Computed values

compound  space group  case  observed  functional  remark  result
monoclinic BiVAs₂Cl₂  Pm  -  -  PBE+D3(BJ)  -  mean distance d_avg of the 6 nearest atoms from the Bi site 3.025 Å
rhombohedral Li₂NbTaO₆  R3̄  R3̄ ordering, 0% unlike pairs  -  SevenNet-l3i5 (machine-learned potential)  -  total-energy difference E − E(ordered R3) -1.758 meV atom⁻¹
monoclinic ordered Sn₀.₁₂₅Si₀.₈₇₅C  Pm  [010], [001] shear strain component = +2.25%  -  r2SCAN meta-GGA  -  lowest optical-branch frequency at the BZ center (negative for an imaginary mode) 127.0 cm^-1; one-third of the trace of the high-frequency dielectric tensor 6.966; orientationally averaged refractive index in the long-wavelength limit 2.639
Ba2ZrTiO6  P4/mmm  +1.5% uniaxial strain along [001]  -  DFT-LDA  -  unit cell dimension a 4.053 Å; cell length c 8.187 Å; calculated density 6.292 g/cm3; mean nearest-neighbour distance 2.157 Å; longest Ti–X distance (X = first-shell neighbor) 2.027 Å; avg. transverse strain ε_T -0.330 %
BiGe2SbTe5  P3m1  -  -  PBE+rVV10L  -  conduction-band effective mass 0.14 m_0
trigonal ordered Mg₀.₂₅Zn₀.₇₅O  P3m1  under uniaxial strain of -1% in the [0001] direction  Mg0.25Zn0.75O (alloy, P63mc): band gap = 3.83 eV (film, optical absorption)  DFT (PBEsol)  -  calculated E_g (direct) 1.125 eV
cubic Mo₆GaAs  Pm3̄  lattice fixed to that of Mo₆GaSb  -  DFT (PBE)  -  electronic DOS in a window of about ±0.2 eV centered on the Fermi energy 0.513 states/eV per atom
hexagonal ScZnGe  P6̄2m  -  -  PET-OMat-S (machine-learned potential)  -  arithmetic mean of the Voigt and Reuss shear moduli 36.63 GPa; modulus of elasticity (Hill average) 96.06 GPa; single-crystal elastic constant C11 123.8 GPa; single-crystal elastic constant C12 75.85 GPa; single-crystal elastic constant C13 54.80 GPa; single-crystal elastic constant C33 145.2 GPa
monoclinic WMoS₃Se  Cm  -  -  HSE06@PBE  -  calculated E_g (direct) 1.848 eV
tetragonal Ru₂Co₂Cu₃Al₇  P4mm  under 9 GPa pressure  -  DFT (PBE)  -  V/N 12.3 Å³ per atom
monoclinic Ge₃TiO₈  C2/m  -  -  rigid-ion Morse (force field)  -  V/N 9.7 Å³ per atom
monoclinic Pt₃PdGeSi₃  Pm  -  -  DFT (PBEsol)  -  formation energy per atom -0.65 eV per atom
Mg2Cu3O5  Imm2  -  -  DFT (PBEsol)  -  calculated density 5.040 g/cm3; mean nearest-neighbour distance 1.953 Å; unit cell dimension a 3.604 Å; unit-cell parameter b 17.78 Å; cell length c 3.282 Å; mean distance d_avg of the 4 nearest atoms from the Cu site 1.944 Å
monoclinic InScAl₂O₆  P2₁/c  +1% (001) biaxial strain, out-of-plane dimension fixed  -  DFT (PBE)  -  energy relative to the unstrained structure 1.989 meV atom⁻¹; direction-averaged in-plane stress σ_ip (positive for tension) 2.787 GPa
orthorhombic PbSiGe₂  Pmm2  lattice fixed to that of SnSiGe₂  -  DFT-LDA  doubtful  electronic DOS in a window of about ±0.2 eV centered on the Fermi energy 0.058 states/eV per atom
cubic CsRbHfI₆  F4̄3m  -  -  DFT (PBEsol)  -  formation energy per atom -1.45 eV per atom
NbRu3O8  R-3  -1.2% uniaxial strain along [1-100]  -  DFT (PBE)  -  V/N 10.0 Å³ per atom
Cr4Al13Si4  F-43m  -  -  DFT (PBE)  -  V/N 15.4 Å³ per atom
monoclinic Ti₂AgCu₃Al₂  Pm  -  -  DFT (PBE)  -  electronic DOS in a window of about ±0.2 eV centered on the Fermi energy 0.774 states/eV per atom; spin polarisation of the electronic states near the Fermi level 4.59 %; highest spin magnetic moment among all atomic sites 0.093 Bohr magnetons
orthorhombic SrInPb  Pnma  -  -  PBE+D3(BJ)  -  formation energy per atom -0.44 eV per atom
trigonal InGa₂SbAs₂  P3m1  -  -  DFT (PBE)  -  single-crystal elastic constant C44 26.57 GPa; Poisson's ratio (Voigt–Reuss–Hill average) 0.263; empirical-model Hv 4.230 GPa; aggregate compressional wave velocity V_P 4.079 km/s; transverse acoustic velocity v_T in polycrystalline form 2.314 km/s; Θ_D (elastic) 252.8 K
anti-NiAs-type NbN  -  -  -  DFT (PBEsol)  -  lowest optical-branch frequency at the BZ center (negative for an imaginary mode) 208.2 cm^-1
CoAsP  P21  -1.2% biaxial strain in the (001) plane  -  PET-OMat-S (machine-learned potential)  -  V/N 14.2 Å³ per atom
rhombohedral ZnCdGaAl₃O₈  R3m  +1.5% (0001) biaxial strain, out-of-plane dimension fixed  -  DFT (PBEsol)  without LO-TO splitting  ω_max(Γ) 760 cm^-1